Computed values

1. V3Pt4 in I4/mmm: PBEsol cell volume per atom 14.3 Å^3/atom
2. ZnCdO4 in P21/c: SCAN+rVV10 cell volume per atom 10.9 Å^3/atom
3. trigonal ZrTi₂Pt₃Si₃ in #156, -1% biaxial strain in the (0001) plane: PET-OMat-S+D3(BJ) (machine-learned potential) cell volume per atom 17.0 Å^3/atom
4. orthorhombic monostrontium ruthenate (SrRuO₃) in #74, +2% biaxial strain in the (010) plane: r2SCAN cell volume per atom 12.5 Å^3/atom [observed: unstrained SrRuO3 (Pnma): volume = 12.08 Å³/atom (diffraction)]